r²SCAN run on YTaO4 (P-4m2) finished: ρ_calc = 8.111 g/cm^3, avg. NN distance rNN = 2.096 Å, unit-cell edge length a = 3.563 Å, unit cell dimension c = 5.384 Å, mean bond length between the Y site and its 4 nearest neighbours = 2.175 Å; vs lab value: YTaO4 (phase not stated): density = 7.5 g/cm³ (Nb-activated phosphor)
GGA-PBEsol run on L21 Ni2MnGa finished: ρ_calc = 8.631 g/cm^3, avg. NN distance rNN = 2.473 Å, unit-cell edge length a = 5.711 Å, mean bond length between the Ni site and its 8 nearest neighbours = 2.473 Å; vs lab value: density = 8.13 g/cm³ (L21, 293 K, X-ray density from cell 5.827 A, X-ray diffraction), a = 5.825 Å (cubic L2_1 Heusler austenite, powder, neutron diffraction)
GGA-PBE run on ScAlGa2N4 (R3m) finished: ρ_calc = 5.626 g/cm^3, avg. NN distance rNN = 2.126 Å, unit-cell edge length a = 3.041 Å, unit cell dimension c = 29.55 Å, mean bond length between the Al site and its 6 nearest neighbours = 2.094 Å
GGA-PBE run on zinc telluride, -1.5% strain applied along the [110] axis finished: ρ_calc = 5.468 g/cm^3, avg. NN distance rNN = 2.666 Å, minimum first-shell coordination distance d_min of Zn = 2.666 Å, distance from zinc to the furthest atom in its first coordination sphere = 2.675 Å, mean transverse normal strain = 0.413 %; vs lab value: unstrained ZnTe (zincblende, F-43m): density = 5.6 g/cm³ (300 K)
GGA-PBE run on trigonal Mo2Nb4C3N3 (P3m1) finished: ρ_calc = 8.361 g/cm^3, avg. NN distance rNN = 2.181 Å, unit-cell edge length a = 2.986 Å, unit cell dimension c = 16.50 Å, mean bond length between the Mo site and its 6 nearest neighbours = 2.176 Å
GGA-PBE run on dhcp cobalt finished: ρ_calc = 9.017 g/cm^3, avg. NN distance rNN = 2.479 Å, unit-cell edge length a = 2.491 Å, unit cell dimension c = 8.078 Å, mean bond length between the Co site and its 12 nearest neighbours = 2.485 Å; vs lab value: Co (α, hexagonal, P63/mmc): density = 8.9 g/cm³
GGA-PBE run on rock salt niobium carbide finished: ρ_calc = 7.724 g/cm^3, avg. NN distance rNN = 2.243 Å, unit-cell edge length a = 4.485 Å, mean bond length between the Nb site and its 6 nearest neighbours = 2.243 Å; vs lab value: density = 7.85 g/cm³ (face-centred cubic, theoretical density), a = 4.469 Å (293 K)
rVV10 run on trigonal ReMoSTe3 (P3m1) finished: ρ_calc = 7.997 g/cm^3, avg. NN distance rNN = 2.661 Å, unit-cell edge length a = 3.495 Å, unit cell dimension c = 13.68 Å, mean bond length between the Re site and its 6 nearest neighbours = 2.742 Å